Simulation summary

- Cr7Mo [I4/mmm], +2% (001) biaxial strain, out-of-plane dimension fixed: MACE-MPA-0 (machine-learned potential) total energy per atom referenced to zero strain 17.69 meV/atom, average in-plane normal stress (+ tensile, − compressive) 10.95 GPa
- Pt3Si3Ti2Zr [P3m1]: SCAN+rVV10 calculated smallest valence-to-conduction band gap at the same k-point 1.639 eV
- PtPdAgSb [F-43m]: LAK electronic DOS in a window of about ±0.2 eV centered on the Fermi energy 0.428 states/eV per atom, ⟨vF⟩ 7.219 10⁵ m/s
- CaMgSi [P63mc]: PBEsol (remark: doubtful) bulk resistivity at room temperature 52.8 μΩ·cm
- 1T-HfSe2 [P-3m1], (0001) plane strained biaxially by +1.5%: rev-vdW-DF2 (remark: doubtful: two programs disagree under rev-vdW-DF2) calculated E_gap 0.49 eV [expt.: unstrained HfSe2 (P-3m1): band gap 1.1 eV]
- Rb2AuI [R3m]: PBEsol calculated smallest valence-to-conduction band gap at the same k-point 2.925 eV
- AlTe [R3m], under an applied pressure of 8 GPa: MN15-L calculated E_gap 0.37 eV
- AlB2P2As [I-4m2], -1.5% biaxial strain in the (100) plane: r2SCAN c lattice constant 14.98 Å, density 3.483 g/cm^3, average nearest-neighbor distance 2.071 Å, shortest Al–neighbor distance in the first coordination shell 2.280 Å, distance from aluminum to the furthest atom in its first coordination sphere 2.291 Å, strain perpendicular to the (100) plane 0.621 %
- ordered CsO4I0.5Br0.5 [I-4m2], +1.5% (001) biaxial strain, out-of-plane dimension fixed: r2SCAN total energy per atom referenced to zero strain 1.127 meV/atom, average in-plane normal stress (+ tensile, − compressive) 0.545 GPa
- N4TeZn3 [I-42m]: HISS calculated smallest valence-to-conduction band gap at the same k-point 2.647 eV, direction-averaged hole mass mh (harmonic mean) 0.465 mₑ, G_Hill 80.99 GPa, modulus of elasticity (Hill average) 208.4 GPa, elastic constant C11 223.3 GPa, elastic constant C12 132.2 GPa
- ordered Ga0.6Al0.4P0.4As0.6 [R3m]: PBEsol volume per atom 21.7 Å3/atom
- SiTaTi [P4/nmm]: HISS lowest q = 0 optical phonon frequency ν_opt (minus sign if imaginary) 141.5 cm^-1
- tetragonal LaO4V [I41/amd], +3% [001] uniaxial strain, lateral dimensions fixed: PBEsol average nearest-neighbor distance 1.846 Å, shortest V–neighbor distance in the first coordination shell 1.723 Å, distance from vanadium to the furthest atom in its first coordination sphere 1.723 Å
- Bi4O4S3 [Amm2]: HSE12+SOC calculated smallest valence-to-conduction band gap at the same k-point 1.874 eV
- Cs2I6MnSr [Fm-3m]: MACE-MPA-0 (machine-learned potential) volume per atom 46.5 Å3/atom
- LaO9Sr3Y3 [R3], at the lattice parameters of Ba3LaY3O9: HISS+SOC calculated smallest valence-to-conduction band gap at the same k-point 5.495 eV
- ordered InP0.75Sb0.25 [R3m]: PET-OMat-S (machine-learned potential) lowest q = 0 optical phonon frequency ν_opt (minus sign if imaginary) 18.70 cm^-1, lattice thermal conductivity at 300 K, averaged over x, y and z 7.600 W m⁻¹ K⁻¹, phonon thermal conductivity κph in the plane normal to c at 300 K 9.167 W m⁻¹ K⁻¹, lattice thermal conductivity κL along c at 300 K 4.464 W m⁻¹ K⁻¹, direction-averaged lattice contribution to the thermal conductivity at 300 K with every element isotopically pure 7.623 W m⁻¹ K⁻¹
- CdI2-type S2Si [P-3m1], under uniaxial strain of +1.5% in the [11-20] direction: rev-vdW-DF2 total energy per atom referenced to zero strain 2.292 meV/atom, σ (uniaxial, tension positive) 2.627 GPa
- NbMoN [P4/nmm]: vdW-DF3-opt2 electronic DOS in a window of about ±0.2 eV centered on the Fermi energy 0.306 states/eV per atom
- Mn6Zn2CN [Fm-3m]: MACE-MPA-0 (machine-learned potential) speed of sound (shear waves, polycrystal) 3.272 km/s, θD from elastic constants 478.8 K
- HgInPSe [R3m]: r2SCAN lowest q = 0 optical phonon frequency ν_opt (minus sign if imaginary) 28.91 cm^-1
- F6NaRu [R-3], (0001) plane strained biaxially by -0.5%: HSE06 (remark: doubtful: it relaxed to a cell whose proportions differ from the given one's by over 8%) calculated E_gap 3.77 eV
- ordered Ba0.5Sr0.5O2 [Cmmm], (100) plane strained biaxially by +0.5%: r2SCAN+D4 static dielectric constant κ 18.3
- Mg2Cd3Te5 [R3m], -3% biaxial strain in the (10-10) plane, other dimensions held: PBEsol total energy per atom referenced to zero strain 17.77 meV/atom, average in-plane normal stress (+ tensile, − compressive) -2.975 GPa
- AsCu3S4 [I-42m]: r2SCAN+rVV10 electronic DOS in a window of about ±0.2 eV centered on the Fermi energy 0.073 states/eV per atom
- MoSSe [P3m1]: r2SCAN+D3(BJ) (remark: without LO-TO splitting) highest phonon wavenumber at q = 0 (without LO–TO splitting) 463 cm^-1 [expt.: MoSSe (P3m1): highest zone-centre phonon 442 cm⁻¹ (film, 1 layer, 10 K, Raman)]
- rock-salt BrNa [Fm-3m], +3.38% [110]/[001] shear strain: r2SCAN average nearest-neighbor distance 2.974 Å, shortest Na–neighbor distance in the first coordination shell 2.974 Å, distance from sodium to the furthest atom in its first coordination sphere 2.974 Å
- As7P5Ru3 [P1]: r2SCAN volume per atom 17.6 Å3/atom
- hexagonal Cr2N: HSE06 E_form 0.41 eV atom⁻¹ [expt.: formation enthalpy -114.7 kJ/mol (298 K)]
- CuPd3W2 [Pmm2], at the lattice parameters of W2PtPd3: HSE06 electronic DOS in a window of about ±0.2 eV centered on the Fermi energy 0.399 states/eV per atom
- Ta3Cr [P4/mmm]: r2SCAN (remark: doubtful: a missing or small moment may come from starting with too little spin, or none) electronic DOS in a window of about ±0.2 eV centered on the Fermi energy 1.255 states/eV per atom, ⟨vF⟩ 4.705 10⁵ m/s
- CaKSb [P4/nmm]: r2SCAN median of the optical transition energies 3.800 eV